According to PET-OMat-S (machine-learned potential), orthorhombic Ag4NbTiSc2 in Pmm2, No. 25 has a lowest ω_opt(Γ) (< 0 if imaginary) of 51.61 cm-1.

At the DFT-r2SCAN level, rhombohedral BiCsF4 in R-3m, No. 166 (at 1.5 GPa) shows a lattice parameter a of 4.159 angstrom, a c-axis length of 23.14 angstrom, a mass per unit volume of 6.006 g cm⁻³, an average nearest-neighbor distance ⟨dNN⟩ of 2.413 angstrom, a shortest Cs–neighbor distance in the first coordination shell of 2.900 angstrom and a longest Cs–X distance (X = first-shell neighbor) of 2.900 angstrom.

According to PBE+D3(BJ), TaSe2 in R-3m has a lowest ω_opt(Γ) (< 0 if imaginary) of 153.6 cm-1.

According to DFT-PBE, orthorhombic SbO2 in Pna2_1, No. 33 has an atomic volume of 14.0 Å^3/atom. When it is measured, the volume is 12.83 Å³/atom (diffraction).

According to r²SCAN+D3(BJ), Bi5SbSe2Te7 in P3m1 (+1% biaxial strain in the (0001) plane) has a calculated minimum vertical band gap of 0.193 eV.

At the DFT-PBEsol level, Ba3HfZr2O9 in Cmmm (-3% biaxial strain in the (001) plane) shows a me* of 0.45 mₑ.

According to r²SCAN+rVV10, TaVO4 in P-421m (spins ferromagnetic) has a largest on-site spin moment of 1.790 Bohr magnetons.

According to r²SCAN+SOC, Hf3ZrMo8 in R3m (+1.6% biaxial strain in the (0001) plane) has a mean density of states in a window of roughly ±0.4 eV centred on EF of 0.546 states/eV per atom.